compound, symmetry, system, functional, result, lab value
CoBaSO, Cmcm, under biaxial strain of +1% in the (100) plane, WC, DOS within ~0.2 eV of E_F 0.559 states/eV per atom; spin polarization ratio near the Fermi energy -86.67 %; maximum spin magnetic moment on a single atom 2.381 μB, "CoBaSO (Cmcm): ordered moment = 2.75 μB (for Co, at 3.5 K, by neutron diffraction, on a powder)"
Ga3SbAs2, P3m1, -, LDA, "elastic constant C44 34.92 GPa; ν_H 0.260; theoretical Vickers hardness (H_v, empirical model) 5.705 GPa; polycrystalline P-wave velocity 4.582 km/s; v_t (polycrystal) 2.610 km/s; θ_D^el 299.5 K", -
NiCo2Ti, P4/mmm, under biaxial strain of +0.8% in the (100) plane, PBEsol, V/N 11.2 Å³ per atom, -
GaScO3, Cm, -, optB88-vdW, calculated energy gap 2.89 eV, -